Computed values

Calculations on a (001) slab of NaCl-type ytterbium monosulfide (slab thickness = 11.3 Å) with DFT (r2SCAN) (remark: 4f levels left out) yield an ionization potential (IP) of 5.1 eV.
With WC, we obtain for a (010) slab of Li$_4$SiGeO$_6$ (space group Cm) (slab thickness = 14.2 Å) an ionization potential (IP) of 6.0 eV.
Calculations on a (001) slab of potassium chloride (slab thickness = 18.7 Å) with DFT (r2SCAN) yield an ionization potential (IP) of 6.6 eV. Experiment gives KCl (Fm-3m) an ionisation energy of 8.6 eV (slow-electron absorption).
Calculations on an atomically thin sheet of Ga$_2$TeS with PBE+D3(BJ) (remark: doubtful) yield an ionization potential (IP) of 5.5 eV.
Calculations on the (100) surface of InGaP2 (space group Pmn21) (4.0 Å film) with PBEsol+D3(BJ) yield an ionization potential (IP) of 5.7 eV.
Calculations on a sheet of CdSnS2 (space group R3m) (1 layer) with PBE+D3(BJ) (remark: doubtful) yield an ionization potential (IP) of 5.5 eV.
With DFT-PBE, we obtain for a (001) thin film of magnesium telluride (thickness ≈ 12 Å, S substituted for the outermost Te) an ionization potential (IP) of 4.7 eV.
With PBE+D3(BJ), we obtain for an atomically thin sheet of ZrSnN$_2$Cl$_2$ (space group C2/m) (2L) an ionization potential (IP) of 7.0 eV.
With PBE+D3(BJ), we obtain for an atomically thin sheet of yttrium bromide (space group C2/m) (2L) an ionization potential (IP) of 7.4 eV.
With HSE06@PBE, we obtain for a (11$\bar{2}$0) slab of magnesium silicon nitride (space group R3m) (slab thickness = 7.7 Å) an ionization potential (IP) of 5.7 eV.
With DFT-PBEsol, we obtain for the (110) surface of stishovite (SiO2) (space group P42/mnm) (5.9 Å film) an ionization potential (IP) of 8.2 eV. Experiment gives SiO2 (amorphous) an ionisation energy of 9.4 eV.
Calculations on the (001) surface of YSc4N5 (space group I4/m) (6.8 Å film) with DFT-PBEsol yield an ionization potential (IP) of 3.4 eV.